DFT results

crystal  space group  system  theory  remark  result  expt.
CNTi2  Pmmn  -  SCAN  -  DOS near EF (about ±0.2 eV) 0.266 states/eV per atom  -
Ge7Si  Pmm2  +3% biaxial strain in the (100) plane  Tersoff (force field)  -  strain energy Es 20.94 meV/atom; mean in-plane stress σ∥ (positive = tensile) 4.770 GPa  -
TiO2(B)  C2/m  -  CHGNet 0.3.0 (machine-learned potential)  -  cell volume per atom 12 Å3/atom  TiO2 (P42/mnm): volume = 10.40 Å³/atom (diffraction)
OZn  -  -  PBE+D3(BJ)  without LO-TO splitting  highest Γ-point phonon frequency 526 cm⁻¹  highest zone-centre phonon = 551.7 cm⁻¹ (single crystal, 10 K, inelastic neutron scattering)
As2Ga3In3N4  P3m1  -1% biaxial strain in the (10-10) plane  PBE  -  DOS near EF (about ±0.4 eV) 0.075 states/eV per atom; strain energy Es 2.049 meV/atom; mean in-plane stress σ∥ (positive = tensile) -1.819 GPa  -
GaIn2N3  Cm  +1.2% uniaxial strain along [001]  PBE  -  strain energy Es 1.030 meV/atom; uniaxial tensile stress (negative in compression) 1.907 GPa  -
CdO2Zn  P-4m2  -  PBE  -  ΔHf -1.2 eV per atom  -
BaO6SrTi2  R3m  +1% biaxial strain in the (0001) plane  PBEsol+SOC  -  cell volume per atom 12 Å3/atom  -
AsTa  F-43m  -  PET-OMat-S (machine-learned potential)  -  total energy with respect to the I41md structure 1058 meV/atom  -
BiMoN3  P4mm  -  optB86b-vdW  -  DOS near EF (about ±0.2 eV) 0.131 states/eV per atom  -
CdHg2Te4Zn  P-42m  +3% uniaxial strain along [001]  Stillinger-Weber (force field)  -  lowest optical-branch frequency at the BZ center (negative for an imaginary mode) 55.44 cm⁻¹  -
AgCl2Cu  P4/mmm  -  PBE  -  lowest optical-branch frequency at the BZ center (negative for an imaginary mode) -97.03 cm⁻¹  -
Mg3PbS4  Pm-3m  -  PBE  -  cell volume per atom 21 Å3/atom  -
Ag3Cu3Sn2  Pmm2  -1.5% biaxial strain in the (100) plane  PBE  -  DOS near EF (about ±0.2 eV) 0.265 states/eV per atom  -
TlSe-type InKS2  -  -  r2SCAN  -  lowest optical-branch frequency at the BZ center (negative for an imaginary mode) 76.32 cm⁻¹; orientationally averaged electronic relative permittivity εr,∞ 4.527; mean long-wavelength refractive index 2.128; optical anisotropy Δn (ne − no) 0.292  -
FeNbNi2O6  R3  -  PBE+U  -  cell volume per atom 11 Å3/atom  -
BaO6SrZr2  P4/mmm  +1% biaxial strain in the (001) plane  PET-OMAD-S (machine-learned potential)  -  strain energy Es 3.064 meV/atom; mean in-plane stress σ∥ (positive = tensile) 3.355 GPa  -
AlGaSb2  Pmc2_1  +1.8% shear strain between [100] and [010]  MACE-MPA-0 (machine-learned potential)  -  strain energy Es 0.742 meV/atom; shear component of the stress tensor 0.443 GPa  -
HfO4Ti  Pmmm  +2% biaxial strain in the (001) plane  PBEsol  -  strain energy Es 15.46 meV/atom; mean in-plane stress σ∥ (positive = tensile) 10.66 GPa  -
Co4Ni3  I4/mmm  -  PBEsol  -  net magnetization 1.2 Bohr magnetons per atom  -
InSi  I-4m2  -  PW91  -  DOS near EF (about ±0.2 eV) 0.495 states/eV per atom; average Fermi velocity 10.06 10⁵ m/s  -
Ge2IrMo  P2_1  -1.6% biaxial strain in the (001) plane  r2SCAN  -  cell volume per atom 15 Å3/atom  -
LaScF6  P2/m  -  SCAN  doubtful  hole effective mass mh* harmonically averaged over directions 5.334 m₀  -
2H-GeSi  -  -1.6% biaxial strain in the (0001) plane  Tersoff (force field)  -  lowest optical-branch frequency at the BZ center (negative for an imaginary mode) 130.0 cm⁻¹  -